| Crystal | Symmetry | Case | Functional | Remark | Result | experiment |
|---|---|---|---|---|---|---|
| Ga2Ge2TeS | P2/m | - | r²SCAN+rVV10 | doubtful | CBM effective mass 0.14 m0 | - |
| FrNa2AsTe4 | I-42m | - | PET-MAD-S 1.6 (machine-learned potential) | - | bulk modulus K 17 GPa | - |
| CdHgZn2Se4 | Cm | +2% uniaxial strain along [100] | GGA-PBEsol | without LO-TO splitting | highest-frequency Γ mode without LO–TO splitting 210 1/cm | - |
| C15 SrPt2 | - | - | GGA-PBEsol | - | ΔHf -0.83 eV atom⁻¹ | - |
| Ag2ZnSiO4 | Pc | - | HSE | - | unit cell dimension a 5.467 angstrom; cell parameter along the b axis 5.539 angstrom; lattice parameter c 8.811 angstrom; density ρ 5.873 g/cc; avg. NN distance rNN 1.854 angstrom; angle between the a and c axes of the conventional cell 127.7 ° | a = 5.42 Å (powder X-ray diffraction, on the paper's own axes) |
| InAl2As3 | Pmn21 | - | HSE | - | calculated minimum direct band gap 1.684 eV | - |
| LiCdAs | P63mc | - | HSE | - | calculated E_gap 0.46 eV | - |
| Al2SSe2 | I41md | - | r²SCAN+D3(BJ) | - | lowest Γ-point phonon frequency excluding acoustic modes (imaginary reported as negative) 65.80 1/cm; lattice thermal conductivity at 300 K, averaged over x, y and z 4.619 W/(m·K); lattice thermal conductivity perpendicular to the c axis at 300 K 4.806 W/(m·K); lattice thermal conductivity in the c direction at 300 K 4.246 W/(m·K); lattice thermal conductivity (κxx + κyy + κzz)/3 at 300 K with one isotope per element 4.681 W/(m·K) | - |
| V2IrCu | P4/mmm | - | r²SCAN | - | electronic density of states near the Fermi level (within about 0.2 eV) 1.246 states/eV per atom; mean magnitude of the group velocity on the Fermi surface 3.107 10⁵ m/s; unscreened plasma energy averaged over polarisation directions 5.682 eV; Drude plasma frequency for light polarized in the basal plane 6.146 eV; c-axis Drude plasma frequency 4.618 eV; orientation-averaged ρλ product 5.870 10⁻¹⁶ Ω m² | - |
| Ba2AgAs | R3m | - | GGA-PBEsol | - | lowest Γ-point phonon frequency excluding acoustic modes (imaginary reported as negative) 56.76 1/cm | - |
| FrK4Br5 | Immm | +1.2% uniaxial strain along [010] | HSE | - | calculated E_gap 5.23 eV | - |
| RbSr2O6At | R-3 | - | LDA | - | ΔHf -2.00 eV atom⁻¹ | - |
| Pt2AgAu | P2/m | (001) in-plane biaxial strain of +2%, no out-of-plane cell relaxation | GGA-PBEsol | - | lowest Γ-point phonon frequency excluding acoustic modes (imaginary reported as negative) 69.38 1/cm | - |
| NaCaAt3 | P63/mmc | under 2 GPa | r²SCAN | - | lowest Γ-point phonon frequency excluding acoustic modes (imaginary reported as negative) -73.56 1/cm; mean high-frequency relative permittivity 4.016; long-wavelength index of refraction (isotropic average) 2.004; linear birefringence (e-ray index minus o-ray index) -0.046 | - |
| Ge4C | R3m | biaxially strained by +2% in the (0001) plane | r²SCAN | - | electronic density of states near the Fermi level (within about 0.2 eV) 0.091 states/eV per atom; total energy per atom referenced to zero strain 8.857 meV/atom; avg. in-plane stress (+ = tension) 3.719 GPa | - |
| CaSnTe2 | P4/mmm | - | PET-MAD-S 1.6 (machine-learned potential) | - | Hill shear modulus 24.59 GPa; E_VRH 61.60 GPa; second-order elastic constant C11 73.35 GPa; second-order elastic constant C12 39.48 GPa; second-order elastic constant C13 11.29 GPa; second-order elastic constant C33 102.8 GPa | - |
| Ag4Al3 | Immm | - | r²SCAN+D3(BJ) | - | calculated E_gap 0.00 eV | - |
| TiWSi4 | F222 | - | GGA-PBEsol | - | electronic density of states near the Fermi level (within about 0.2 eV) 0.332 states/eV per atom; Hill shear modulus 134.4 GPa; E_VRH 325.6 GPa; unscreened plasma energy averaged over polarisation directions 3.471 eV; orientation-averaged ρλ product 19.29 10⁻¹⁶ Ω m²; ν (Hill average) 0.211 | - |
| La6MoO12 | R-3 | - | HSEsol | - | calculated E_gap 3.70 eV | - |
| ordered Ga0.2Al0.8N | I-4 | - | DD-PBE0 | - | calculated minimum direct band gap 5.482 eV | - |
| LaSc2NSe2 | P-3m1 | - | MACE-MPA-0 (machine-learned potential) | - | Hill shear modulus 53.87 GPa; E_VRH 134.7 GPa; second-order elastic constant C11 145.8 GPa; second-order elastic constant C12 52.82 GPa; second-order elastic constant C13 61.30 GPa; second-order elastic constant C33 169.0 GPa | - |
| Ti2C | Cmcm | - | LDA | - | electronic density of states near the Fermi level (within about 0.2 eV) 0.513 states/eV per atom | - |
| HfZr2N3 | P-6m2 | with the lattice vectors of HfNb2N3 | GGA-PBEsol | - | phonon-limited basal-plane resistivity at 300 K 18.53 μΩ-cm; phonon-limited resistivity along the c axis at 300 K 7.339 μΩ-cm; EPC constant λ 0.354; electronic mean free path at T = 300 K 9.958 nm | - |
| Sr2YLuAg2Se6 | Cm | - | r²SCAN | - | hole effective mass mh* harmonically averaged over directions 0.400 m0; ω_max(Γ) of the simulation cell 200.1 1/cm; mixing energy relative to SrYAgSe3 and SrLuAgSe3 in the C2/m structure 0.067 meV/atom | - |
| LaTaN2O | Fmm2 | - | MACE-MPA-0 (machine-learned potential) | without LO-TO splitting | highest-frequency Γ mode without LO–TO splitting 913 1/cm | - |
| Al4PAs2Sb | P-42m | - | HISS | - | calculated E_gap 1.55 eV | - |
| Ba2TiMnO6 | Fm-3m | - | r²SCAN | not the ground state; doubtful | hole effective mass mh* harmonically averaged over directions 1.167 m0 | - |
| InP | P42/mnm | - | SevenNet-l3i5 (machine-learned potential) | - | atomic volume 28.0 Å³ per atom | InP (F-43m): volume = 25.41 Å³/atom (diffraction) |
| Ta2AlCo5 | C222 | +1.2% uniaxial strain parallel to [100] | r²SCAN | - | electronic density of states near the Fermi level (within about 0.2 eV) 0.546 states/eV per atom; electron spin polarization in an energy window around EF -38.61 %; highest spin moment of any atom 1.580 μ_B; total energy per atom referenced to zero strain 1.203 meV/atom; applied uniaxial stress (σ > 0 for tension) 2.830 GPa | - |
| Sc6As2PSe3 | C2/m | +2.4% uniaxial strain parallel to [100] | r²SCAN | - | electronic density of states near the Fermi level (within about 0.4 eV) 0.408 states/eV per atom; total energy per atom referenced to zero strain 5.243 meV/atom; applied uniaxial stress (σ > 0 for tension) 3.477 GPa | - |
| Ti4WRu3 | P4/mmm | - | r²SCAN | - | atomic volume 14.8 Å³ per atom | - |
| MgLaCuP2 | P3m1 | biaxially strained by -2.4% in the (11-20) plane | OFR2 | - | atomic volume 19.5 Å³ per atom | - |